Experimentally, unstrained SnS2 (P-3m1) has a band gap of 2.17 eV. When 2H-tin(IV) sulfide (+4.5% [11-20]/[1-100] shear strain) is calculated with vdW-DF-C09, the calculated band gap is 0.66 eV.
When KGaO2 (P63/mmc) is calculated with SevenNet-l3i5 (machine-learned potential), the bulk modulus is 103 GPa.
We ran r²SCAN on TiNbVBi (I4/mmm) (-0.5% biaxial strain in the (100) plane) and found that its volume is 18.1 Å³/atom.
We ran PBEsol on IrNiSn4 (R-3m) and found that its volume is 20.6 Å³/atom.
When HgP2 (No. 98) is calculated with SCAN (remark: doubtful: it includes the strain energy of another functional's geometry), the formation energy is 0.03 eV/atom.
When MoTa2W (No. 123) is calculated with HSE06, the volume is 16.6 Å³/atom.
When unstrained BAs (zinc blende, F-43m) is measured, the highest zone-centre phonon is 697.7 cm⁻¹ (single crystal, Raman spectroscopy). We ran PBEsol on cubic boron monoarsenide (+3.6% [110]/[001] shear strain) (remark: without LO-TO splitting) and found that its highest zone-center phonon frequency is 708 cm-1.
We ran LDA on BrI5InNa2Sb (No. 1) and found that its energy of mixing from Na2InSbI6 and Na2InSbBr6 in the R3 structure is 2.922 meV/atom.
We ran PBEsol on copper germanium sulphide (No. 157) and found that its density of states within about 0.4 eV of the Fermi level is 0.414 states/eV per atom.
We ran TPSS on CScSnZr (No. 186) and found that its density of states within about 0.2 eV of the Fermi level is 0.272 states/eV per atom.
We ran Stillinger-Weber (force field) on CdHgTe2 (No. 115) (P = 8 GPa) and found that its volume is 29.0 Å³/atom.
When Al2InRh (No. 119) is calculated with LDA, the formation energy is -0.26 eV/atom.
When N2RbV (No. 122) is calculated with PBEsol, the formation energy is -0.83 eV/atom.
When PtRh2 (P-3m1) is calculated with MACE-MPA-0 (machine-learned potential), the volume is 14.6 Å³/atom.
We ran r²SCAN on S3Te (No. 167) and found that its density of states within about 0.2 eV of the Fermi level is 0.573 states/eV per atom.
When Cd2Hg2S5Zn (No. 160) (-1.5% equibiaxial strain in (0001)) is calculated with Stillinger-Weber (force field), the lowest optical phonon at the zone centre (negative if imaginary) is 38.97 cm⁻¹.